compound; space group; system; functional; remark; result; measured
NiAgCu₂In₂; P3m1, no. 156; (112̄0) face, t_film = 6.6 Å; PBEsol; doubtful: the cell's symmetry or starting geometry may have kept it from a lower structure; surface energy per unit area 1.11 J/m2; -
Hf₂TaTe₆; C2/m, no. 12; 2D slab, layer number N = 1; BEEF-vdW; doubtful: it includes the strain energy of another functional's geometry; E_form -0.54 eV atom⁻¹; -
kagome-staircase nickel orthovanadate; -; Pd_Ni center (site 1 of 2), substitution level 1/6; rMS-RPBEl; -; largest atomic spin magnetic moment 1.607 μ_B; -
BaRhIrSn₂; I4̄m2, no. 119; -; PBEsol; -; "elastic tensor component C33 93.23 GPa; elastic tensor component C44 45.46 GPa; νH 0.280; polycrystalline P-wave velocity 3.707 km/s; polycrystalline transverse sound velocity 2.048 km/s; Debye temperature derived from elastic moduli 237.7 K"; -
ordered In₀.₅Al₀.₅As₀.₂₅Sb₀.₇₅; P3m1, no. 156; (112̄0) face, t_film = 4.4 Å; HSE06; -; electron affinity (EA) 3.48 eV; -
Sr2FeAuO6; R-3; La substituting for Sr, 1 in 6; HSE06; "not the ground state; doubtful: it includes the strain energy of another functional's geometry"; substitutional energy -2.84 eV; -
CoGa₂; Fddd, no. 70; -; HSE06; -; DOS within ~0.4 eV of EF 0.351 states/eV per atom; -
Sc₃Rh₄Cu; R3̄m, no. 166; -; HSE06; -; DOS within ~0.4 eV of EF 0.301 states/eV per atom; -
GaSb; I-4m2; (100) surface, 10.9 Å film; HSEsol; -; work function φ 4.54 eV; GaSb (F-43m): work function 4 eV (single crystal, (100) face, p-type)
HfTaC₂; P4/nmm, no. 129; (110) face, t_film = 6.8 Å; r2SCAN; -; DOS within ~0.2 eV of EF 0.244 states/eV per atom; -
LiPF₆ (lithium hexafluorophosphate); Fm3̄m, no. 225; -; r2SCAN; -; E_form -2.95 eV atom⁻¹; LiPF6 (R-3): formation enthalpy -2296 kJ/mol, or -2.975 eV/atom (298.15 K)
CaYAgS₃; C2/m, no. 12; Se_S center (next to 4 Ag and 2 Y), substitution level 1/18; HSE06; -; substitutional energy 0.26 eV; -
Zr₂Co₂Al; Immm, no. 71; (010) face, t_film = 10.4 Å; r2SCAN; -; work function φ 4.19 eV; -
TaS₂ (tantalum disulphide); Cm, no. 8; -; mTASK; -; DOS within ~0.4 eV of EF 0.469 states/eV per atom; -
HgAsP; R3m, no. 160; (112̄0) face, t_film = 5.2 Å; v2-sregTM; -; VBM depth below vacuum 4.72 eV; -
Cu5Al11; P4mm; -; PET-MAD-S 1.6 (machine-learned potential); -; "modulus of rigidity (Hill average) 49.51 GPa; Young's modulus (Voigt–Reuss–Hill average) 128.1 GPa; elastic tensor component C11 183.1 GPa; elastic tensor component C12 66.11 GPa; elastic tensor component C13 62.33 GPa; elastic tensor component C33 180.6 GPa"; -
Ti₂Sn; P6₃/mmc, no. 194; Bi_Sn center, substitution level 1/12; LDA; doubtful: the average over energy may be far from the value at the Fermi level itself, and can even change the other way; DOS within ~0.4 eV of EF 1.013 states/eV per atom; -
BaSr8Ca4; I4/m; -; SOGGA; doubtful: it includes the strain energy of another functional's geometry; E_form 0.03 eV atom⁻¹; -
Pb₂Cd₂SnSe₅; R3̄m, no. 166; (010) face, t_film = 8.4 Å; HSEsol; -; electron affinity (EA) 3.59 eV; -
ordered PbSe₀.₈Te₀.₂; Immm, no. 71; -; r2SCAN; -; E_form -0.64 eV atom⁻¹; -
Ba₅La₃S₈; R3̄m, no. 166; Cs_Ba center (site 2 of 3), substitution level 1/10; HSEsol; -; DOS within ~0.4 eV of EF 0.259 states/eV per atom; -
3R-LaCuO₂; -; Cr_Cu center, substitution level 1/8; LDA; -; total spin magnetic moment of the cell 5 μ_B; -
PbBAsO₅; P3₁, no. 144; Bᵢ× center, 24 atoms per supercell; PBEsol0; doubtful: a hybrid seldom loses a moment, so this one has probably kept a false state from its start; "theoretical widest gap in the density of states around EF 2.341 eV; theoretical HOMO-LUMO gap 0.000 eV; total spin magnetic moment of the cell 0.000 μ_B; largest atomic spin magnetic moment 0.000 μ_B"; -
IrAsTe; -; (010) slab, ≈12 Å thick, Te → S substitution at the outermost Te sites; HSE06; -; electron affinity (EA) 4.48 eV; -